DFT results

monoclinic calcium yttrium zirconium phosphide CaY2ZrP4 (#10), neutral Zr-on-Ca antisite defect, 32-atom supercell by DFT (PBEsol) -> density of states N(E) averaged over approximately EF ± 0.4 eV 0.194 states/eV per atom
trigonal sodium strontium tantalum oxide NaSr2Ta3O9 (#164), neutral missing O atom (5-fold site), 30-atom supercell, referenced to the pure elements by HSE06 hybrid DFT (remark: doubtful: it includes the strain energy of another functional's geometry) -> energy of formation 6.68 eV
(100) tetragonal rubidium gallium iodide Rb4GaI5 surface (#79), 16.9 Å thick by HSE06 hybrid DFT -> ionisation energy 5.45 eV
InAsS3, 2D sheet by DFT-LDA -> ionisation energy 6.09 eV
L12 Ir3Nb, Ti at the Ir position, substitution level 1/24 by HSE06 hybrid DFT (remark: doubtful: it includes the strain energy of another functional's geometry) -> substitution energy 0.37 eV
Hf2Cr3Mn (R-3m), neutral Hf vacancy, 24-atom cell by r2SCAN+rVV10 -> density of states N(E) averaged over approximately EF ± 0.4 eV 0.885 states/eV per atom
Ta3W3B4 (C2), neutral B vacancy (site 2 of 3), 30-atom cell by DFT (PBEsol) -> density of states N(E) averaged over approximately EF ± 0.4 eV 0.303 states/eV per atom
monoclinic Sn3HfS5Se3 (#8), I at the Se position (site 2 of 3), substitution level 1/6 by HSE06 hybrid DFT (remark: doubtful: it includes the strain energy of another functional's geometry) -> substitution energy 0.39 eV
tetragonal lanthanum platinum aluminum germanide La2Pt4AlGe3 (#115) by DFT (PBEsol) -> density of states N(E) averaged over approximately EF ± 0.4 eV 0.570 states/eV per atom
tetragonal Y2SiS (#141), neutral missing Y atom, 32-atom supercell by r2SCAN+SOC -> density of states N(E) averaged over approximately EF ± 0.4 eV 0.379 states/eV per atom
tetragonal Pd-Zn-In compound Pd2ZnIn2 (#127) by PET-OMAD-S (machine-learned potential) (remark: doubtful: it relaxed to a cell whose proportions differ from the given one's by over 8%) -> V/N 17.7 Å³/atom
tetragonal strontium magnesium platinum silicide SrMg2PtSi (#107), Au at the Pt position, substitution level 1/5 by HSE06 hybrid DFT -> density of states N(E) averaged over approximately EF ± 0.4 eV 0.310 states/eV per atom
(010) monoclinic strontium yttrium copper selenide SrYCuSe3 surface (#11), 8.1 Å thick by r2SCAN meta-GGA -> ionisation energy 4.95 eV
hexagonal TiTe2 (titanium ditelluride) (#186), 2D sheet, number of layers: 4 by HSE06+D3(BJ) -> calculated electronic band gap 0.00 eV [experimental value: bulk TiTe2 (P-3m1): band gap 0 eV (metallic, no gap)]
MnCr2TaO8, (010) film, about 10 Å thick (on the ordered crystal's own axes) by HSE06 hybrid DFT (remark: not the ground state) -> E_vac − EF 7.10 eV
tetragonal La-Ta-Ir compound LaTa2Ir2 (#139) by r2SCAN meta-GGA -> enthalpy of formation -0.68 eV/atom
monoclinic indium gallium nitride InGa4N5 (#8), neutral missing Ga atom (site 3 of 4), 30-atom supercell, referenced to the pure elements by MACE-MPA-0 (machine-learned potential) -> energy of formation 6.32 eV
Ta5W3 (Im-3m) by EAM (force field) -> Hill-averaged shear modulus GH 91.85 GPa, aggregate Young's modulus Y (VRH) 243.1 GPa, elastic stiffness coefficient c11 322.1 GPa, elastic stiffness coefficient c12 182.9 GPa, elastic stiffness coefficient c44 110.6 GPa, highest zone-center phonon frequency of the computed cell 194.4 cm-1
tetragonal Hg2SiS4 (#82), Bi at the Hg position (site 2 of 2), substitution level 1/10 by DFT (PBEsol) -> calculated largest eigenvalue gap in the neighborhood of the Fermi level 1.205 eV, calculated gap between the highest occupied and lowest unoccupied levels 0.000 eV
(101) tetragonal Co2Sr3O4Cl2 surface (#139), 7.6 Å thick by r2SCAN+rVV10 -> magnetization M 0.46 μB/atom
monoclinic scandium zirconium nitride Sc5ZrN6 (#12) by HSE06 hybrid DFT -> calculated electronic band gap 0.00 eV
manganese platinum oxide MnPt3O8, neutral missing Pt atom in a sheet, 36-atom supercell by HISS (remark: not the ground state; doubtful: the run may have ended in a false, metastable or unconverged electronic or spin state) -> calculated largest eigenvalue gap in the neighborhood of the Fermi level 1.822 eV, calculated gap between the highest occupied and lowest unoccupied levels 1.822 eV, total spin magnetic moment of the cell 5 Bohr magnetons
(101) tetragonal YB2C2 surface (#140), 8.5 Å thick by optB86b-vdW -> E_vac − EF 3.44 eV
trigonal rubidium lithium rhodium hydride Rb2LiRhH6 (#164), neutral missing Rh atom, 60-atom supercell, referenced to the pure elements by MACE-MPA-0 (machine-learned potential) -> energy of formation 5.57 eV
diindium pentatelluride(II), 2D sheet, number of layers: 3 by HSE06+D3(BJ) -> conduction band minimum below the vacuum level 4.04 eV
antiperovskite AlY3C, Hg at the Al position, substitution level 1/8 by optB86b-vdW (remark: doubtful) -> total spin magnetic moment of the cell 0.004 Bohr magnetons, largest local spin magnetic moment μ_spin 0.000 Bohr magnetons
orthorhombic CdPb5S3Se3 (#25), neutral interstitial Li, 24-atom supercell by r2SCAN meta-GGA -> maximum atomic displacement in the host lattice 0.349 Å
trigonal tungsten tin sulfide WSnS4 (#164), Se at the S position (site 3 of 4), substitution level 1/24 by DFT-LDA -> substitution energy 0.40 eV
monoclinic Pt6Ca3B2Si (#12), neutral B interstitial, 36-atom supercell by r2SCAN meta-GGA -> density of states N(E) averaged over approximately EF ± 0.4 eV 0.312 states/eV per atom
hexagonal Mg-La-Sn compound MgLaSn (#194), As at the Sn position, substitution level 1/12 by r2SCAN meta-GGA -> substitution energy -0.67 eV
rhombohedral Ir-Co compound IrCo (#166) by DFT (PBEsol) -> cell parameter a 2.637 Å, lattice parameter c 24.93 Å, mass density 16.66 g/cc, ⟨dNN⟩ 2.502 Å, closest atom–atom distance 2.427 Å
orthorhombic Ta-Ti-Tl compound Ta4TiTl3 (#65) by PET-OMat-S (machine-learned potential) -> Hill-averaged shear modulus GH 49.80 GPa, aggregate Young's modulus Y (VRH) 133.2 GPa, highest zone-center phonon frequency of the computed cell 259.8 cm-1, Hill-averaged Poisson ratio 0.337, polycrystalline longitudinal elastic wave velocity vl 3.717 km/s, transverse sound velocity vt of the polycrystalline aggregate 1.843 km/s